Simulation summary

* BaNi2V2O8 (barium nickel vanadate) [R-3]: r2SCAN+U volume per atom 12.7 Å3/atom; vs experiment: volume = 12.58 Å³/atom (diffraction)
* PbP2N4 [Pna21], (0 1 1) surface plane: r2SCAN+rVV10 surface energy σ 1.41 J m⁻²
* Cd4ZnS5 [P3m1]: hybrid DFT (HSE06) computed electronic band gap 2.26 eV
* Tl4ZrTe4 [R-3]: r2SCAN+rVV10 volume per atom 33.4 Å3/atom
* CsK3Lu4Hf4O16 [C2/m]: DFT (r2SCAN) average surface energy γ_avg of the Wulff particle 0.34 J m⁻², Wulff area fraction of the main facet family 66 %, ECS flatness 4.91, elongation of the equilibrium crystal shape 1.18, nanoparticle formation energy (size 5 nm) -3.215 eV per atom
* Bi2HgO4 [P-1]: hybrid DFT (HSE06) computed electronic band gap 3.06 eV
* PdPt2As [Cmcm], (0 1 0) surface plane, slab: large: learned potential, on a structure that it relaxed and DFT didn't MLIP adsorption energy of H (MLIP-relaxed structure, no DFT relaxation) -0.43 eV, MLIP adsorption energy of S (MLIP-relaxed structure, no DFT relaxation) -1.66 eV, ΔΔE_ads(H − S) with both relaxation and energies from a machine-learning interatomic potential and no DFT relaxation 1.23 eV
* K2ZnTe2 [Ibam]: hybrid DFT (HSE06) computed electronic band gap 2.91 eV; vs experiment: band gap = 3.0 eV (powder, optical)